Computed values

monoclinic nickel metaborate (NiB2O4) (#15), all spins aligned parallel by PBEsol → largest spin moment on one atom 1.585 μB
tetragonal MnLi2Cl4 (#82), all spins aligned parallel by r2SCAN → largest spin moment on one atom 4.373 μB
trigonal CrCdInBr6 (#149) by HSE06 → largest spin moment on one atom 3.048 μB
rhombohedral CrRbSe2 (#166), two-up, two-down spin sequence by HSEsol → largest spin moment on one atom 3.104 μB
orthorhombic CrZrSb (#62), -0.8% uniaxial deformation along [010] by PBEsol → largest spin moment on one atom 2.486 μB, energy relative to the unstrained cell 0.437 meV/atom, uniaxial stress, positive in tension -0.928 GPa
RhCo3Ni2Ga6 (I4/mmm), on the lattice of RhCo3Ni2Al6 by HSE06 (remark: doubtful) → largest spin moment on one atom 1.582 μB
tetragonal CoLi2Sr2O2Se2 (#139) by HSE06 → largest spin moment on one atom 2.449 μB
orthorhombic WFeO4Cl (#59), ↑↓↑↓ spin order by rMS-RPBEl → largest spin moment on one atom 4.040 μB, energy relative to the parallel start -11.35 meV per Fe atom
tetragonal IrBaCs2O4 (#119) by PBEsol (remark: not the ground state; doubtful: a reported test of magnetic order or of stability may not show what is said of it) → largest spin moment on one atom 1.541 μB
orthorhombic copper cobalt tin sulfide (Cu2CoSnS4) (#42) by MS2 → largest spin moment on one atom 2.347 μB
FeCuSbAsO6 (R3) by r2SCAN → largest spin moment on one atom 1.997 μB
monoclinic ferrous pyrophosphate (Fe2P2O7) (#12) by TASK → largest spin moment on one atom 3.760 μB
trigonal VZnInF6 (#149), AFM, alternating (10-10) planes by HSE06 → largest spin moment on one atom 1.875 μB
Tl2LiMnH6 (P-3m1), on the lattice of Cs2LiMnH6 by HSE06 → largest spin moment on one atom 1.769 μB
rhombohedral Ni13Sc2Ca3 (#166) by PBE → largest spin moment on one atom 0.280 μB
tetragonal Cu3Co (#129) by PBEsol (remark: doubtful) → largest spin moment on one atom 1.480 μB
tetragonal FeRbCs2F6 (#87), AFM, alternating (110) planes by PBEsol → largest spin moment on one atom 3.911 μB, energy relative to the ferromagnetic start 0.00 meV per Fe atom
La2FeRhO6 (R-3) by PBEsol+SOC → largest spin moment on one atom 3.739 μB, largest orbital moment on one atom, in size 0.039 μB
cubic cobalt(II) oxide (CoO) (#216), tetrahedral spin order by r2SCAN → largest spin moment on one atom 2.310 μB [observed: CoO (NaCl type): ordered moment 3.8 μB (for Co, low temperature, type 2 structure, moment 11.5 deg from [001], neutron diffraction)]
triclinic copper metavanadate (CuV2O6) (#2), (001) in-plane biaxial strain of -2.4% by optB86b-vdW+U → largest spin moment on one atom 0.702 μB [observed: CuV2O6 (P-1): ordered moment 0.72 μB (for Cu, assuming one of two possible magnetic structures, extrapolated to 0 K, by neutron diffraction, on a powder)]
orthorhombic HoSCl (#59), at 8 gigapascals by SOGGA (remark: doubtful: the cells may be in different spin or electronic states, so their differences needn't come from the stated change) → largest spin moment on one atom 3.755 μB
K6Fe2O5 (Cm) by mTASK → largest spin moment on one atom 3.618 μB
triclinic CrAlCa2F10 (#2), at 3 gigapascals by PBEsol → largest spin moment on one atom 2.783 μB
monoclinic MnC2N2S2 (#12), all spins aligned parallel by HSE06+D3(BJ) → largest spin moment on one atom 4.495 μB [observed: MnC2N2S2 (C2/m): ordered moment 4.02 μB (for Mn, 1.5 K, neutron powder diffraction)]